{"formula": "Ta3N5", "sg": "Cmcm, no. 63", "xc": "LAK", "remark": "without LO-TO splitting", "top optical phonon [cm-1]": 897, "observed": "Ta3N5 (orthorhombic Ta3N5, Cmcm): highest zone-centre phonon 910 cm⁻¹ (film, 300 K, Raman spectroscopy)"}
{"formula": "Ag2WO4", "sg": "Pnn2", "xc": "r2SCAN+D3", "energy of formation [eV/atom]": -1.40, "observed": "Ag2WO4 (phase not stated): formation enthalpy -221.2 kcal/mol, or -1.37 eV/atom (298 K)"}
{"formula": "PbFe12O19", "sg": "P63/mmc, no. 194", "xc": "PBE0", "net moment [μB/atom]": 0.62, "observed": "saturation moment per atom 0.581 μB (M-type hexagonal ferrite (magnetoplumbite), 0 K)"}
{"formula": "rock-salt CoO", "sg": "Fm-3m", "xc": "rVV10", "remark": "the same as without the splitting, since it is a metal in rVV10", "highest phonon at Γ with LO-TO splitting [cm⁻¹]": 363, "observed": "zone-centre LO phonon 546 cm⁻¹"}
{"formula": "cubic CdF2", "xc": "PBE", "lattice constant a [Å]": 5.481, "observed": "a = 5.389 Å (fluorite)"}
{"formula": "Gd3Ga5O12", "sg": "Ia-3d", "xc": "BEEF-vdW", "energy of formation [eV/atom]": -2.51}
{"formula": "BaB6", "sg": "Pm-3m, no. 221", "xc": "B3LYP", "elastic constant C33 [GPa]": 380, "elastic constant C44 [GPa]": 110, "elastic constant C66 [GPa]": 110}
{"formula": "heazlewoodite (Ni3S2)", "xc": "PBE+U", "net moment [μB/atom]": 0.22}
{"formula": "YGa2", "sg": "P6/mmm, no. 191", "xc": "r2SCAN0", "lattice constant a [Å]": 4.167, "lattice constant c [Å]": 4.157, "observed": "a = 4.197, c = 4.094 Å (polycrystal, powder X-ray diffraction)"}
{"formula": "GdScS3", "sg": "Pnma, no. 62", "xc": "PBEsol", "lattice constant a [Å]": 7.010, "lattice constant b [Å]": 9.382, "observed": "a = 7.036, b = 9.457, c = 6.383 Å (diffraction, on the paper's own axes)"}
{"formula": "Cu3CdTi4O12", "sg": "Im-3, no. 204", "xc": "BLYP", "spin moment of Cu [μB]": 0.55}
{"formula": "rock salt YSb", "xc": "r2SCAN+D3", "volume [Å³/atom]": 29.4, "observed": "volume 29.28 Å³/atom (diffraction)"}
{"formula": "Li2In2SiS6", "sg": "Cc", "case": "on the r2SCAN structure", "xc": "HSE06 with spin-orbit coupling", "computed band gap [eV]": 3.26, "observed": "optical gap 3.61 eV (at an unstated temperature)"}
{"formula": "ZnB12O14(OH)10", "sg": "P21/c, no. 14", "case": "on the r2SCAN+rVV10 structure", "xc": "LAK", "computed least direct gap [eV]": 6.28}
{"formula": "rock salt RbCl", "sg": "Fm-3m, no. 225", "xc": "r2SCANh", "elastic constant C33 [GPa]": 40.2, "elastic constant C44 [GPa]": 4.9, "elastic constant C66 [GPa]": 4.9, "observed": "C44 4.753 GPa (NaCl type, single crystal, 298 K, adiabatic)"}
{"formula": "EuIrGe3", "sg": "I4mm", "xc": "B3LYP", "elastic constant C33 [GPa]": 148, "elastic constant C44 [GPa]": 31.2, "elastic constant C66 [GPa]": 37.0}
{"formula": "Fe2TiO4", "sg": "Imma", "xc": "PBEsol", "lattice constant b [Å]": 5.964, "lattice constant c [Å]": 8.424}
{"formula": "NdPO4", "sg": "P21/c, no. 14", "xc": "vdW-DF2", "lattice constant a [Å]": 6.573, "lattice constant b [Å]": 7.118, "lattice constant c [Å]": 8.317, "cell angle β [degrees]": 126.22, "observed": "b = 6.956 Å (powder X-ray diffraction, on the paper's own axes)"}
{"formula": "CePt", "sg": "Cmcm, no. 63", "xc": "BEEF-vdW", "spin moment of Ce [μB]": 0.00}
{"formula": "ZrI3", "sg": "Pmmn", "xc": "r2SCAN0", "computed least direct gap [eV]": 2.10}
{"formula": "γ-CuBr", "sg": "F-43m, no. 216", "case": "on the r2SCAN structure", "xc": "r2SCAN with independent particles and HSE06's gap, at long wavelengths", "refractive index": 2.11, "birefringence": 0.000, "observed": "refractive index 2.12 (printed as n_e)"}
{"formula": "Tl2Hg3Te4", "sg": "C2/c, no. 15", "xc": "r2SCAN", "lattice constant a [Å]": 13.045, "lattice constant b [Å]": 7.418, "lattice constant c [Å]": 14.267, "cell angle β [degrees]": 117.31}
{"formula": "antifluorite Na2Te", "case": "on the r2SCAN+rVV10 structure", "xc": "HLE17", "computed band gap [eV]": 3.17}
{"formula": "AlB2-type YSi2", "xc": "PET-OMat (a learned potential that was trained on PBE), at its own relaxed structure and not DFT's", "volume [Å³/atom]": 19.1, "observed": "volume 17.53 Å³/atom (diffraction)"}